First-principles data

Experimentally, unstrained BaTiO3 (Amm2) has a highest zone-centre phonon of 532 cm⁻¹ (Raman scattering). GGA-PBEsol gives orthorhombic barium titanium oxide (-1% biaxial strain in the (100) plane) (remark: without LO-TO splitting) a maximum zone-center phonon frequency (no LO-TO splitting) of 509 1/cm.
When unstrained ZnTe (zinc blende, F-43m) is measured, the highest zone-centre phonon is 177 cm⁻¹ (single crystal, 300 K, off-resonance Raman). GGA-PBEsol predicts that cubic zinc telluride (+1.6% biaxial strain in the (001) plane, other dimensions held) (remark: without LO-TO splitting) has a maximum zone-center phonon frequency (no LO-TO splitting) of 172 1/cm.
GGA-PBEsol gives ZrWTe8 (space group P422) (on the lattice of TiWTe8) (remark: without LO-TO splitting) a maximum zone-center phonon frequency (no LO-TO splitting) of 212 1/cm.
r²SCAN predicts that cadmium silicon diphosphide chalcopyrite (remark: without LO-TO splitting) has a maximum zone-center phonon frequency (no LO-TO splitting) of 477 1/cm.
DFT-LDA gives SnSi2Ge3 (space group Imm2) (-1% uniaxial strain along [010]) (remark: without LO-TO splitting) a maximum zone-center phonon frequency (no LO-TO splitting) of 407 1/cm.
MACE-MPA-0 (machine-learned potential) predicts that ordered Ga0.75Al0.25As (space group Amm2) (+4.5% shear strain between [100] and [010]) (remark: without LO-TO splitting) has a maximum zone-center phonon frequency (no LO-TO splitting) of 332 1/cm.
MACE-MPA-0 (machine-learned potential) gives ordered Ta1.5Nb1.5Ga (space group Pmm2) (remark: without LO-TO splitting) a maximum zone-center phonon frequency (no LO-TO splitting) of 116 1/cm.
GGA-PBEsol gives TaNbC2 (space group R-3m) (at 6 GPa) (remark: without LO-TO splitting) a maximum zone-center phonon frequency (no LO-TO splitting) of 691 1/cm.
GGA-PBE predicts that MnSe (manganese monoselenide) (space group Fm-3m) (remark: not the ground state; without LO-TO splitting) has a maximum zone-center phonon frequency (no LO-TO splitting) of 162 1/cm.
PET-OMat-S (machine-learned potential) predicts that ZrCoBi (space group F-43m) (remark: without LO-TO splitting) has a maximum zone-center phonon frequency (no LO-TO splitting) of 211 1/cm.
SevenNet-l3i5 (machine-learned potential) predicts that Sn4Si3C (space group P3m1) (remark: without LO-TO splitting) has a maximum zone-center phonon frequency (no LO-TO splitting) of 522 1/cm.
r²SCAN predicts that a free-standing 2D crystal of GeBiSbTe4 (remark: without LO-TO splitting) has a maximum zone-center phonon frequency (no LO-TO splitting) of 172 1/cm.
PET-OMat-S (machine-learned potential) gives L12 Pt3Ag (remark: without LO-TO splitting) a maximum zone-center phonon frequency (no LO-TO splitting) of 186 1/cm.
PET-MAD-S 1.6 (machine-learned potential) gives a free-standing 2D crystal of TaSe2 (tantalum(IV) selenide) (remark: without LO-TO splitting) a maximum zone-center phonon frequency (no LO-TO splitting) of 262 1/cm.
vdW-DF-C09 predicts that MgAg2Al (space group Fm-3m) (remark: without LO-TO splitting) has a maximum zone-center phonon frequency (no LO-TO splitting) of 260 1/cm.
SevenNet-l3i5 (machine-learned potential) gives Sn2C3Si3 (space group P3m1) (remark: doubtful: it relaxed to a cell whose proportions differ from the given one's by over 8%; without LO-TO splitting) a maximum zone-center phonon frequency (no LO-TO splitting) of 653 1/cm.